Simulation summary

When SnMgSrSe4 (orthorhombic) is measured, the band gap is 1.8 eV. At the G0W0@HSE06 level, SnMgSrSe<sub>4</sub> (space group Fdd2, #43) (geometry: r2SCAN-rVV10) shows a theoretical band gap of 3.57 eV.
Experiment gives K3Ta2AsS11 (Cc) an optical gap of 2.21 eV (powder, electronic absorption spectroscopy). According to r²SCANh, K3Ta2AsS11 (space group Cc) has a theoretical band gap of 2.76 eV.
In experiments on NaScSe2O6 (Pnma), the optical gap is 5.5 eV (298 K, UV-vis diffuse reflectance). At the an optimally tuned hybrid with spin-orbit coupling level, NaScSe<sub>2</sub>O<sub>6</sub> (space group Pnma, #62) (geometry: r2SCAN) shows a theoretical band gap of 6.52 eV.
Experiment gives CaCl2 (Pnnm) a band gap of 10.5 eV (single crystal, XPS and quantum yield). At the HSE06+D3 level, hydrophilite (calcium chloride) shows a theoretical band gap of 7.04 eV.
According to HSE06, corrected for spin-orbit coupling, KInTe<sub>2</sub>O<sub>6</sub> (space group Pnma, #62) has a theoretical band gap of 4.27 eV.
As measured, CoGa2O4 (Fd-3m) has an optical gap of 3.55 eV (single crystal, melt-grown bulk, ellipsometry). According to PBE0, inverse spinel cobalt gallate (space group Imma, #74) (r2SCAN+U relaxed structure) has a theoretical band gap of 3.35 eV.
Measurements on KCl (Fm-3m) find a band gap of 8.4 eV (rocksalt). At the B3LYP level, KCl (potassium chloride) shows a theoretical band gap of 6.60 eV.
According to AM05, RhSb<sub>3</sub> (rhodium triantimonide) (space group Im-3, #204) has a theoretical band gap of 0.00 eV.